First-principles data

## Zr<sub>2</sub>SeS<sub>3</sub>(001) surface [Pmn2<sub>1</sub>], top layer 2 S, then 2 Zr, from the bulk band edges
r2SCAN+rVV10 results
ionization energy: 6.27 eV
expt.: ZrS1.5Se0.5 (alloy, P-3m1): ionisation energy = 6.74 eV ((001) face, photoemission threshold)